Calculations on MoTiS4 (space group P2/m) (+3% biaxial strain in the (001) plane) with PBE+D3(BJ) yield a density of states within about 0.2 eV of the Fermi level of 0.634 states/eV per atom, an energy relative to the unstrained cell of 16.05 meV/atom and a mean in-plane stress, positive in tension of 4.752 GPa. Calculations on NiFeSc2O6 (space group P21/c) with r²SCAN yield a magnetic moment of 0.00 μB/atom. With PET-OMat-S (machine-learned potential), we obtain for costibite (CoSbS) (-3% biaxial strain in the (100) plane) a volume of 16.6 Å³/atom. Measurements on unstrained CoSbS (Pmn21) find a volume of 17.15 Å³/atom (diffraction). Calculations on VS2 (space group P-3m1) with LDA yield a density of states at the Fermi level of 0.652 states/eV per atom and a mean Fermi velocity of 3.742 10⁵ m/s. Calculations on Ni3Co2Fe5 (space group P2/m) (+2% uniaxial strain along [010]) with PBEsol yield a volume of 10.9 Å³/atom. With PBE, we obtain for ordered Sn0.5Si0.5O2 (space group C2) a lattice constant a of 9.139 Å, a lattice constant b of 5.269 Å, a lattice constant c of 9.181 Å, a density of 3.168 g/cm³, a mean distance to the nearest neighbour of 1.768 Å and a β of the conventional cell of 91.69 °. With PBE, we obtain for B2NP (space group R3m) (-1.5% biaxial strain in the (0001) plane) a lattice constant a of 2.871 Å, a lattice constant c of 14.52 Å, a density of 3.202 g/cm³, a mean distance to the nearest neighbour of 1.683 Å, a shortest distance from P to its first shell of neighbours of 1.839 Å and a longest distance from P to its first shell of neighbours of 1.970 Å. Calculations on MoTi (space group R-3m) (at 6 GPa) with PBE yield a volume of 15.8 Å³/atom. With HSE06, we obtain for Al2BiYO6 (space group R32) (on the lattice of LaBiAl2O6) a calculated band gap of 3.62 eV. Calculations on ordered Hg0.5Zn0.5SnO2 (space group P4/nmm) with optB86b-vdW (remark: doubtful: it includes the strain energy of another functional's geometry) yield a formation energy of -1.07 eV/atom. Calculations on BiSbPI (space group P3m1) with LDA yield a density of states within about 0.4 eV of the Fermi level of 0.401 states/eV per atom. With PBE, we obtain for a sheet of WSeTe an ionization potential of 4.82 eV. With vdW-DF-cx, we obtain for 1T-CrSe2 (-1.5% biaxial strain in the (0001) plane) a density of states within about 0.2 eV of the Fermi level of 0.569 states/eV per atom, a mean Fermi velocity of 3.684 10⁵ m/s, a spin polarisation near the Fermi level of 71.96 % and a largest spin moment on one atom of 2.438 μB. With r²SCAN, we obtain for In2CdMg2SiO8 (space group Cm) (+0.8% biaxial strain in the (001) plane) a lattice constant a of 17.48 Å, a lattice constant b of 3.316 Å, a lattice constant c of 5.865 Å, a density of 5.387 g/cm³, a mean distance to the nearest neighbour of 1.930 Å and a shortest distance from Si to its first shell of neighbours of 1.653 Å. Calculations on ordered Na0.5Li0.5SbF6 (space group R-3m) (+0.8% biaxial strain in the (10-10) plane) with PET-OMat-S (machine-learned potential) yield a volume of 17.4 Å³/atom. With MS2, we obtain for KAuSeO6 (space group P312) (remark: doubtful) an electron effective mass of 3.04 m_e.